Simulation summary

| formula | space group | method | mean atomic volume [Å³/atom] | measured |
|---|---|---|---|---|
| K3Pd(CN)3 | P-62m, hexagonal | DFT (r2SCAN) | 21.7 | - |
| Ag3AsS4 | I-42m, tetragonal | r²SCAN+rVV10 | 22.3 | Ag3AsS4 (Pmn21): volume = 22.33 Å³/atom (diffraction) |
| Mn5Ni6Cu4Sb5 | I-4, tetragonal | DFT (r2SCAN) | 14.3 | - |
| LiZn2AlS4 | Pmn21, orthorhombic | DFT (r2SCAN) | 19.6 | - |
| Zr3TaOs3Si2 | P-62m, hexagonal | DFT (r2SCAN) | 17.0 | - |
| tetragonal BaC2 | - | r²SCAN+rVV10 | 22.8 | - |
| HfTa2O7 | Ima2, orthorhombic | DFT-PBE | 12.6 | - |
| Li3Be2F7 | R-3, rhombohedral | DFT (r2SCAN) | 11.4 | - |
| Ca5Bi3Br | P63/mcm, hexagonal | DFT (r2SCAN) | 30.3 | - |
| Mg2Mo3O11 | P3 | DFT (r2SCAN) | 21.3 | - |
| K2PdP2 | Cmcm, orthorhombic | DFT (r2SCAN) | 24.6 | volume = 26.05 Å³/atom (diffraction) |
| CaMn2B2 | I4/mmm, tetragonal | DFT (r2SCAN) | 13.9 | - |
| Pb2PdBr6 | P21/c, monoclinic | r²SCAN+rVV10 | 30.1 | - |
| Na4SiSe4 | Pnma, orthorhombic | r²SCANh | 26.0 | volume = 25.83 Å³/atom (294 K, diffraction) |
| Ti2Fe3Sb2 | R3m, rhombohedral | DFT (r2SCAN) | 15.2 | - |
| LiMgVO4 | I-4, tetragonal | DFT (r2SCAN) | 13.0 | LiMgVO4 (Cmcm): volume = 10.80 Å³/atom (293 K, diffraction) |